Computed values

With PBEsol, we obtain for RhRuCaP2 in I-4m2 a density of states within about 0.2 eV of the Fermi level of 0.392 states/eV per atom, a shear modulus (Hill average) of 89.47 GPa, a Young's modulus (Hill average) of 220.8 GPa, an elastic constant C11 of 292.3 GPa, an elastic constant C12 of 122.5 GPa and an elastic constant C13 of 74.59 GPa.

Calculations on copper (shear strain of +1.8% between the [001] and [110] directions) with r2SCAN yield a density of states within about 0.2 eV of the Fermi level of 0.286 states/eV per atom, a mean Fermi velocity of 11.39 10⁵ m/s, a Drude plasma energy (mean over directions) of 9.295 eV, a resistivity times mean free path, ρλ (mean over directions) of 6.532 10⁻¹⁶ Ω m², an energy relative to the unstrained cell of 0.988 meV/atom and a shear stress of 1.615 GPa. In the lab, unstrained Cu (Fm-3m) shows a plasma energy of 9.3 eV (optical constants).

With SCAN, we obtain for Ni3Pd in I4/mmm a density of states within about 0.2 eV of the Fermi level of 1.218 states/eV per atom, a mean Fermi velocity of 2.845 10⁵ m/s, a spin polarisation near the Fermi level of -77.32 % and a largest spin moment on one atom of 0.861 μB.

Calculations on BiCu3S2Te2 in Cmm2 with r2SCAN+SOC yield a density of states within about 0.2 eV of the Fermi level of 0.360 states/eV per atom.

Calculations on Au4Zr in I4/m (lattice fixed to that of TiAu4) with r2SCAN yield a density of states within about 0.2 eV of the Fermi level of 0.351 states/eV per atom.

With rMS-RPBEl, we obtain for Al6AgTi in P4/mmm a density of states within about 0.2 eV of the Fermi level of 0.586 states/eV per atom.

Calculations on InPdRuCd in F-43m with PBEsol yield a density of states within about 0.2 eV of the Fermi level of 0.446 states/eV per atom, a mean Fermi velocity of 4.967 10⁵ m/s, a shear modulus (Hill average) of 63.07 GPa, a Young's modulus (Hill average) of 167.3 GPa, an elastic constant C11 of 206.6 GPa and an elastic constant C12 of 137.6 GPa.

Calculations on Ni2Y2Te in P-6m2 ((0001)-plane biaxial strain: +2%) with HSEsol+SOC yield a density of states within about 0.2 eV of the Fermi level of 0.608 states/eV per atom, an energy relative to the unstrained cell of 6.230 meV/atom and a mean in-plane stress, positive in tension of 2.745 GPa.

Calculations on Ni2Co2Ru in R-3m with SCAN+rVV10 yield a density of states within about 0.2 eV of the Fermi level of 1.074 states/eV per atom, a spin polarisation near the Fermi level of -40.01 % and a largest spin moment on one atom of 1.918 μB.

Calculations on rhombohedral perovskite CuLaO3 ((10-10)-plane biaxial strain: -0.5%) with SCAN yield a density of states within about 0.2 eV of the Fermi level of 0.256 states/eV per atom.

With HSE06, we obtain for Mg3La3Zn2Al in P-62m a density of states within about 0.2 eV of the Fermi level of 0.626 states/eV per atom, a shear modulus (Hill average) of 22.73 GPa, a Young's modulus (Hill average) of 58.49 GPa, an elastic constant C11 of 64.01 GPa, an elastic constant C12 of 34.56 GPa and an elastic constant C13 of 34.24 GPa.

Calculations on W2Ti in P-3m1 with HSE12+SOC yield a density of states within about 0.2 eV of the Fermi level of 0.660 states/eV per atom and a mean Fermi velocity of 4.461 10⁵ m/s.

With HSE06, we obtain for IrGe in P2_13 a density of states within about 0.2 eV of the Fermi level of 0.105 states/eV per atom, a shear modulus (Hill average) of 63.77 GPa, a Young's modulus (Hill average) of 175.7 GPa, an elastic constant C11 of 328.5 GPa, an elastic constant C12 of 194.1 GPa and an elastic constant C44 of 61.60 GPa.

With PBEsol, we obtain for VMoSi2 in P2/m a density of states within about 0.2 eV of the Fermi level of 0.724 states/eV per atom, a mean Fermi velocity of 4.874 10⁵ m/s, a shear modulus (Hill average) of 80.90 GPa, a Young's modulus (Hill average) of 213.7 GPa, a Poisson's ratio (Hill average) of 0.321 and a longitudinal speed of sound in a polycrystal of 6.979 km/s.

With BEEF-vdW, we obtain for ZrHf3N in Pm-3m a density of states within about 0.2 eV of the Fermi level of 0.887 states/eV per atom.

Calculations on Sc2TeS in P6_3/mmc (-3.6% biaxial strain parallel to (0001), zero out-of-plane strain) with LDA yield a density of states within about 0.2 eV of the Fermi level of 0.251 states/eV per atom, an energy relative to the unstrained cell of 38.39 meV/atom and a mean in-plane stress, positive in tension of -9.078 GPa.

Calculations on Nb3TiC2P2 in P3m1 with BEEF-vdW yield a density of states within about 0.2 eV of the Fermi level of 0.276 states/eV per atom.

Calculations on Sn2YIn in P4/mmm with r2SCAN yield a density of states within about 0.2 eV of the Fermi level of 0.400 states/eV per atom.

With HSE06, we obtain for PtCa2YBa in P4/mmm (remark: doubtful) a density of states within about 0.2 eV of the Fermi level of 0.682 states/eV per atom.

With r2SCAN+SOC, we obtain for Au2HgGeTe4 in I-42m (+1% uniaxial strain along [100], other dimensions held) a density of states within about 0.2 eV of the Fermi level of 0.103 states/eV per atom.

With r2SCAN, we obtain for SnNiAg2 in P4/mmm a density of states within about 0.2 eV of the Fermi level of 0.454 states/eV per atom, a mean Fermi velocity of 7.297 10⁵ m/s, a Drude plasma energy (mean over directions) of 6.707 eV, a Drude plasma energy (in the basal plane) of 7.041 eV, a Drude plasma energy (along c) of 5.984 eV and a resistivity times mean free path, ρλ (mean over directions) of 9.044 10⁻¹⁶ Ω m².

Calculations on Hf2MgC in R3m with r2SCAN yield a density of states within about 0.2 eV of the Fermi level of 0.569 states/eV per atom, a mean Fermi velocity of 3.714 10⁵ m/s, a Drude plasma energy (mean over directions) of 3.983 eV, a Drude plasma energy (in the basal plane) of 4.546 eV, a Drude plasma energy (along c) of 2.501 eV and a resistivity times mean free path, ρλ (mean over directions) of 15.15 10⁻¹⁶ Ω m².

Calculations on trigonal barium disilicide ((0001)-plane biaxial strain: -1.5%) with HSE06 yield a density of states within about 0.2 eV of the Fermi level of 0.198 states/eV per atom, a mean Fermi velocity of 6.221 10⁵ m/s, an energy relative to the unstrained cell of 5.319 meV/atom and a mean in-plane stress, positive in tension of -2.283 GPa.

With HSE12, we obtain for TeSe3 in R-3c (remark: doubtful) a density of states within about 0.2 eV of the Fermi level of 0.286 states/eV per atom.

Calculations on gamma′-trinickel aluminide with HSE06 yield a density of states within about 0.2 eV of the Fermi level of 0.216 states/eV per atom, a spin polarisation near the Fermi level of 19.58 % and a largest spin moment on one atom of 0.518 μB. Experimentally, it has an ordered moment of 0.075 μB (cubic Cu3Au type (L1_2), for Ni, magnetisation).

Calculations on Mn2ScSi2 in I4/mmm with WC yield a density of states within about 0.2 eV of the Fermi level of 0.570 states/eV per atom, a spin polarisation near the Fermi level of 12.84 % and a largest spin moment on one atom of 1.736 μB.

Calculations on C15 Cr2Zr in Fd-3m with HSE06 yield a density of states within about 0.2 eV of the Fermi level of 0.450 states/eV per atom.

With r2SCAN, we obtain for Mn2FeGa in F-43m a density of states within about 0.2 eV of the Fermi level of 0.656 states/eV per atom, a mean Fermi velocity of 2.327 10⁵ m/s, a spin polarisation near the Fermi level of 34.44 % and a largest spin moment on one atom of 3.318 μB.

Calculations on Ni4PtNb in F-43m with r2SCAN-L yield a density of states within about 0.2 eV of the Fermi level of 0.782 states/eV per atom.

With LDA, we obtain for Au2RhSc in P4/mmm (+1.5% axial strain in the [110] direction) a density of states within about 0.2 eV of the Fermi level of 0.135 states/eV per atom, an energy relative to the unstrained cell of 1.289 meV/atom and a uniaxial stress, positive in tension of 1.952 GPa.

Calculations on HfTiSb in I4mm with vdW-DF3-opt2 yield a density of states within about 0.2 eV of the Fermi level of 1.027 states/eV per atom and a mean Fermi velocity of 2.361 10⁵ m/s.

Calculations on BaInAl in I4/mmm with optB88-vdW yield a density of states within about 0.2 eV of the Fermi level of 0.612 states/eV per atom.